First-principles data

Crystal  Symmetry  System  measured  Theory  Remark  Result
L12 Pt₃Cr  -  -  -  DFT-PBEsol  -  formation energy -0.23 eV/atom
wakefieldite (VYO₄)  -  -  volume 13.28 Å³/atom (diffraction)  revPBE  -  volume 13.9 Å³/atom
Ba₂B₁₀O₁₇  P1̄  -  -  r²SCAN+rVV10  -  lattice constant a 6.692 Å; lattice constant b 9.780 Å; lattice constant c 9.929 Å; cell angle α 77.33 degrees; cell angle β 83.54 degrees; cell angle γ 73.82 degrees
NbI5  P-1  -  a = 7.591, b = 10.322, c = 6.977 Å (X-ray diffraction, on the paper's own axes)  optB86b-vdW  -  lattice constant a 6.991 Å; lattice constant b 7.573 Å; lattice constant c 10.291 Å; cell angle α 108.97 degrees; cell angle β 90.89 degrees; cell angle γ 116.34 degrees
MoBi₂O₆  P2₁/c  -  MoBi2O6 (Pca21): volume 13.64 Å³/atom (diffraction)  r²SCAN+D3  D3 may have made this false  volume 14.9 Å³/atom
beta-PbO₂  -  -  formation enthalpy -270.06 kJ/mol, or -0.93299 eV/atom (298 K)  r²SCANh  -  formation energy -0.93 eV/atom
rock-salt LaN  Fm3̄m  -  -  DFT-r2SCAN  -  computed least direct gap 0.21 eV
cubic ZrBaO₃  Pm3̄m  on the r2SCAN structure  band gap 5.3 eV (cubic perovskite)  HISS  -  computed band gap 5.50 eV